triclinic Ca35 N12 Pd1 Te18 (01-1) (P1, triclinic) by r²SCAN (remark: may be polar) => surface energy per unit area 0.75 J m-2
cubic Gd1 Ni7 O12 (Im-3, cubic) by r²SCAN+U => calculated E_gap 0.00 eV
monoclinic LuAM (20-1) by r²SCAN => surface energy per unit area 1.39 J m-2
rhombohedral ordered Mg0.25Cd0.75CO3 (R-3, rhombohedral) by r²SCAN => bulk modulus K 108 GPa
chalcopyrite ZnSnAs2 (I-42d) by HSE06+D3 => calculated E_g (direct) 0.91 eV, calculated E_gap with SO coupling 0.79 eV, crystallographic density D_x 5.68 g/cm³, energy above the convex hull of competing phases -68 meV atom⁻¹ [measured: band gap 0.73 eV, density 5.53 g/cm³ (298 K, pycnometry)]
Zr3SiN (Cmcm), (132) surface by r²SCAN+rVV10 => work function Φ 3.58 eV
GeS2 (P21/c) by HSE06+D3 => volume per atom 23.2 A^3/atom [measured: GeS2 (I-42d): volume 22.88 Å³/atom (diffraction)]
monoclinic Ge1 Na1 Zn1 (P2_1/c, monoclinic) by r²SCAN => volume per atom 20.4 A^3/atom
monoclinic Ag2 Cd1 S2 Si1 Te2 (C2, monoclinic) by r²SCAN => formation energy -0.38 eV per atom
monoclinic ordered Rb0.5Li1.5Se (C2/m, monoclinic) by r²SCAN+rVV10 => hydrogenic donor ionization energy E_D 74.5 meV, a_B* of a hydrogen-like donor 11.6 angstrom, effective static dielectric constant seen by a point charge 8.8
Ga27As25N2 (P1), (-111) surface by the study of adsorption in HSE06+D4 (starting from r²SCAN's structures) (remark: on one of two sides that nearly tie) => HSE06+D4 adsorption energy of sulfur -0.23 eV
cubic Fe3 Ir1 (Fm-3m, cubic), neutral Vac_Fe by r²SCAN with the RPA's correction => formation energy of a neutral Fe vacancy including the random phase approximation correction 1.83 eV